1. Ta2NbPd (P4/mmm, No. 123): PBEsol calculated band gap 0.00 eV
2. CsK2InCl4 (P2/m, No. 10): PBEsol heat of formation -1.68 eV/atom
3. K2BeGeTe4 (I-4, No. 82), biaxially strained by +2% in the (001) plane: PET-OMat-S (machine-learned potential) V/N 35.4 Å3/atom
4. MgAl2Se4 (Fd-3m): HSE06 V/N 22.1 Å3/atom
5. ZrTaW8 (P-1, No. 2): HSE06 calculated band gap 0.00 eV
6. KLuO2 (P63/mmc), +2.25% shear strain between [1-100] and [11-20]: B3PW91 calculated E_g (direct) 5.644 eV
7. ordered K1.5Na0.5S2O5 (Pm, No. 6): r²SCAN mean high-frequency relative permittivity 2.452, long-wavelength refractive index n_∞ averaged over polarisation directions 1.566
8. NiAs-type PtSn: r²SCAN V/N 20.3 Å3/atom [experimental value: volume = 19.81 Å³/atom (diffraction)]
9. NbTi2SiC4 (P3m1): HISS (remark: without LO-TO splitting) highest phonon wavenumber at q = 0 (without LO–TO splitting) 747 cm-1
10. VNb2CN2 (I4/mmm, No. 139): r²SCAN density ρ 7.358 g/cc, mean NN distance 2.096 Å, lattice parameter a 3.058 Å, unit cell dimension c 13.36 Å, average distance from the V site to its 6 nearest neighbors 2.183 Å
11. CoWMo6 (C2/m, No. 12): PBEsol (remark: not the ground state) heat of formation 0.10 eV/atom
12. CdI2-type TiTe2, shear strain of +3% between the [1-100] and [11-20] directions: rVV10 wavenumber of the lowest-lying optical phonon at the Brillouin zone centre (negative if imaginary) 94.43 cm-1
13. V2In3 (C2/m, No. 12): LDA calculated band gap 0.00 eV
14. Ca4PAsO (I4mm): r²SCAN calculated E_g (direct) 1.840 eV
15. ordered Cd0.5Zn0.5SiAs2 (I-4, No. 82): PBEsol electron effective mass 0.07 mₑ
16. Be2ZnHgS4 (P-42m), +1% biaxial strain in the (001) plane: N12-SX V/N 18.3 Å3/atom